PBEsol+D3 gives GaAlN2 (space group P3m1) an elastic Debye temperature of 727.0 K.
rSCAN predicts that YScN2 (space group P4/mmm) has an elastic Debye temperature of 742.0 K.
MACE-MPA-0 (machine-learned potential) predicts that GeSi11 (space group Cm) has an elastic Debye temperature of 544.2 K.
PBE+U predicts that cubic PTO (space group Pm-3m) (relaxed from Pm-3m) has an elastic Debye temperature of 494.6 K. Measurements on PbTiO3 (P4mm) find a Debye temperature of 337 K (polycrystal, calorimetric, specific heat).
PBEsol predicts that Cu2BiGaO4 (space group P-3m1) has an elastic Debye temperature of 268.5 K.
PET-OMat-S (machine-learned potential) predicts that In3Ga3PAs5 (space group Pmm2) has an elastic Debye temperature of 272.3 K.
PBEsol predicts that Sr2ScNbO6 (space group Amm2) has an elastic Debye temperature of 515.3 K.
r2SCAN predicts that HfWC (space group P3m1) has an elastic Debye temperature of 406.4 K.
GFN1-xTB (tight binding) predicts that B6P5As (space group Cm) has an elastic Debye temperature of 900.4 K.
PET-OMAD-S (machine-learned potential) gives Al3As2Sb (space group Cm) an elastic Debye temperature of 328.3 K.
MACE-MPA-0 (machine-learned potential) predicts that InAl5PAs5 (space group Cm) has an elastic Debye temperature of 341.5 K.
LDA gives NaRb3H4 (space group Pmmm) an elastic Debye temperature of 213.6 K.
r2SCAN predicts that In4P3Sb (space group Amm2) has an elastic Debye temperature of 267.9 K.
PET-MAD-S 1.6 (machine-learned potential) predicts that SiGe (space group Cm) has an elastic Debye temperature of 415.6 K.
PBE predicts that SnSiN2O (space group Cc) has an elastic Debye temperature of 458.5 K.
PBE gives 2H-elemental silver an elastic Debye temperature of 219.6 K. Experimentally, Ag (phase not stated) has a Debye temperature of 216 K (from elastic constants, calculated from elastic data).
MACE-MPA-0 (machine-learned potential) gives InGaAlAs3 (space group Cm) an elastic Debye temperature of 267.7 K.
PBE predicts that TaMoC2 (space group P4/mmm) has an elastic Debye temperature of 605.2 K.
PBE predicts that chromium disilicide (CrSi2) (space group I4/mmm) has an elastic Debye temperature of 836.2 K. In experiments on CrSi2 (P6222), the Debye temperature is 793 K (single crystal, from elastic constants, from the single-crystal elastic constants of Nakamura).
SevenNet-0+D3(BJ) (machine-learned potential) gives Al5PAs4 (space group R3m) an elastic Debye temperature of 372.4 K.
PBE predicts that YSc2InN4 (space group P4mm) has an elastic Debye temperature of 622.8 K.
PBEsol predicts that VNiSi (space group F-43m) has an elastic Debye temperature of 524.4 K.
PBEsol predicts that SrGaGeH (space group P3m1) has an elastic Debye temperature of 356.4 K.
PET-OMat-S (machine-learned potential) gives SnSi9 (space group Imm2) an elastic Debye temperature of 509.8 K.
PET-OMat-S (machine-learned potential) predicts that ZrPtSi2 (space group Pmma) has an elastic Debye temperature of 336.2 K.
PBEsol gives Pb2SnGe (space group P-4m2) an elastic Debye temperature of 151.9 K.
PBEsol gives SrCaS2 (space group P4/mmm) an elastic Debye temperature of 386.2 K.
PBEsol gives SnGe2S3 (space group Cm) (remark: doubtful: it relaxed to a cell whose proportions differ from the given one's by over 8%) an elastic Debye temperature of 271.6 K.
PET-OMat-S (machine-learned potential) gives K2GeBr6 (space group P2_1/c) an elastic Debye temperature of 107.0 K.
vdW-DF2 gives anti-NiAs-type niobium mononitride an elastic Debye temperature of 675.8 K. Measurements on NbN (hexagonal epsilon-NbN, P63/mmc) find a Debye temperature of 738 K (ceramic, 300 K, from elastic constants, ultrasonic interferometry).
r2SCAN gives WNbC2 (space group P4/mmm) an elastic Debye temperature of 622.0 K.
PBE gives MgCd2Zn2S5 (space group R3m) an elastic Debye temperature of 278.7 K.